compound	space group	case	measured	method	remark	result
NiSr₂O₃Cl	-	(100)-cut slab, approximately 8 Å thick, with V on the outermost Ni sites	-	DFT (PBEsol)	-	highest spin moment of any atom 1.419 μ_B
L10 titanium aluminide	-	substitutional In impurity at the Al site (InAl), site fraction 1/16	-	DFT (r2SCAN)	-	lattice parameter a 2.820 Å; c 4.085 Å; average bond length at the dopant site (12 nearest neighbors) 2.899 Å; volumetric strain based on volume per atom 1.103 %
orthorhombic Ni₄Nb	Imma	(100) face, film 7.6 angstroms in thickness	-	DFT (r2SCAN)	-	E_surf 2.50 J/m2
tetragonal PtMo₄Ta₅	P4/mmm	(101) face, film 9.5 angstroms in thickness	-	optB88-vdW	doubtful: it includes the strain energy of another functional's geometry	E_surf 3.17 J/m2
rhombohedral BiCr₄Se₈	R-3m	-	-	DFT (PBEsol)	-	average DOS within approximately ±0.4 eV of the Fermi level 0.460 states/eV per atom; spin polarisation near the Fermi level 88.06 %; highest spin moment of any atom 2.972 μ_B
trigonal Al₂Ti₆N	P-3m1	-	-	DFT (r2SCAN)	-	lattice parameter a 5.781 Å; c 4.697 Å
B19 PdTi	Pmma	substitutional Nb impurity at the Ti site (NbTi), site fraction 1/16	-	DFT (r2SCAN)	-	average DOS within approximately ±0.4 eV of the Fermi level 1.050 states/eV per atom
tetragonal silver cadmium iodide	I-42m	(101) face, film 17.0 angstroms in thickness	-	hybrid DFT (HSE06)	-	calculated smallest valence-to-conduction band gap at the same k-point 3.180 eV
monoclinic Ga₃In₅P₄As₄	Cm	-	-	DFT (PBEsol)	doubtful: the gap is so narrow that the bands may be inverted	electron effective mass m* 0.03 mₑ
monoclinic GaY₆As₂Se₃	C2/m	neutral Y vacancy (VY) (next to 2 As, 1 Ga and 3 Se), 36 atoms per supercell, pure elements as reference	-	r2SCAN+SOC	doubtful: it includes the strain energy of another functional's geometry	defect formation enthalpy ΔHf 3.36 eV
beta-InSe	P63/mmc	Mo substituting for In, 1 in 16	undoped InSe (P63/mmc): band gap = 1.34 eV (12 K, photoluminescence)	r2SCAN+D3(BJ)	-	calculated widest gap in the density of states around EF 0.361 eV; calculated highest occupied to lowest unoccupied eigenvalue gap 0.000 eV
tetragonal Al₆AuBa	P4/mmm	neutral Au-on-Al antisite defect (AuAl) (5-fold site), 32 atoms per supercell, pure elements as reference	-	DFT (r2SCAN)	-	defect formation enthalpy ΔHf -1.24 eV
tetragonal Al₇As₅Sb₂	I-4m2	neutral Sb vacancy (VSb), 28 atoms/cell	-	DFT (r2SCAN)	-	average outward displacement of the defect's nearest neighbors -0.296 Å; greatest distance moved by any host atom 0.314 Å
hexagonal NbMo₂VSe₈	P-6m2	substitutional Cl impurity at the Se site (Cl_Se) (site 4 of 4), site fraction 1/24	-	HSE06+D3(BJ)	doubtful	energy of substitution -0.98 eV
monoclinic Mo₃VB₄	Pm	-	-	SevenNet-0 (machine-learned potential)	-	arithmetic mean of the Voigt and Reuss shear moduli 81.18 GPa; Young's modulus (Voigt–Reuss–Hill average) 223.1 GPa; highest Gamma-point phonon wavenumber of the calculated cell 619.1 cm⁻¹; E_mix (ref. VB and MoB, both Pnma) 23.73 meV/atom; νH 0.374; longitudinal sound velocity vl (polycrystalline) 7.184 km s⁻¹
rhombohedral TiWHf₂C₄	R3m	(11-20) face, film 4.7 angstroms in thickness	-	HSE12s	-	calculated VBM–CBM gap 0.00 eV
orthorhombic Hf₃Se	Cmcm	(110) face, film 10.1 angstroms in thickness	-	AM05	-	average DOS within approximately ±0.2 eV of the Fermi level 0.949 states/eV per atom
V2AlN	R-3m	-	-	DFT (r2SCAN)	-	lattice parameter a 2.856 Å; c 19.95 Å; ρ_calc 5.051 g/cm³; mean nearest-neighbour distance 2.179 Å; minimum interatomic distance 1.983 Å
merenskyite (palladium ditelluride)	-	substitutional Cl impurity at the Te site (ClTe), site fraction 1/36	-	PET-OMat-S (machine-learned potential)	-	energy of substitution -0.30 eV
CoRuNi2Si2	Pmn21	-	-	DFT (PBEsol)	-	B0 227 GPa
tetragonal RhTa	P4/nmm	substitutional Sn impurity at the Ta site (SnTa), site fraction 1/16	-	DFT (PBEsol)	-	energy of substitution 0.79 eV
Sr4SiGe3	Pmm2	Ga substituting for Ge (site 1 of 3), 1 in 12	-	hybrid DFT (HSE06)	-	average DOS within approximately ±0.4 eV of the Fermi level 0.249 states/eV per atom
CoPt8	I4/mmm	-	-	EAM (force field)	-	atomic volume 14.6 A^3/atom
monoclinic Ga₂Te₄Se	C2/m	-	-	DFT (LDA)	-	calculated VBM–CBM gap 0.30 eV
orthorhombic AlLa₃O₆	Cmc2₁	substitutional P impurity at the O site (PO) (site 3 of 4), site fraction 1/24	-	DD-RSH-CAM	-	calculated highest occupied to lowest unoccupied eigenvalue gap 2.690 eV; total magnetic moment per cell 1 μ_B; highest spin moment of any atom 0.424 μ_B
MgSc2MoO6	R3	Sb substituting for Mg, 1 in 4	-	r2SCAN+D3(BJ)-ATM	-	total magnetic moment per cell 9 μ_B; highest spin moment of any atom 1.710 μ_B
VCo3	Pm-3m	(311) surface, 4.2 Å film	-	DFT (PBEsol)	doubtful: the cells may differ in a second way, such as a distortion that only some of them made, so their differences needn't come from the stated change	work function φ 4.65 eV
tetragonal AlGaCu₂Pd₂Zr₂	P-4m2	-	-	DFT (r2SCAN)	-	average DOS within approximately ±0.4 eV of the Fermi level 0.415 states/eV per atom
hexagonal Sn₂GaFe₃	P6/mmm	neutral Ga-on-Fe antisite defect (GaFe), 36 atoms/cell	-	DFT (PBEsol)	doubtful: the moment doesn't fit the electron count, so bands are partly filled on this k-mesh	total magnetic moment per cell 3.31 μ_B; highest spin moment of any atom 1.958 μ_B
Mg3Zn5Se4Te4	Pm	Br substituting for Te (site 3 of 4), 1 in 8	-	hybrid DFT (HSE06)	doubtful: it includes the strain energy of another functional's geometry	energy of substitution 1.08 eV
monoclinic GaIn₄P₂As₃	C2	(100) face, film 4.7 angstroms in thickness	-	DFT (PBEsol)	-	E_surf 0.90 J/m2
triclinic CuGeF₆	P-1	neutral F vacancy (VF) (site 2 of 3), 32 atoms per supercell, pure elements as reference	-	SOGGA11	doubtful: it includes the strain energy of another functional's geometry	defect formation enthalpy ΔHf 1.95 eV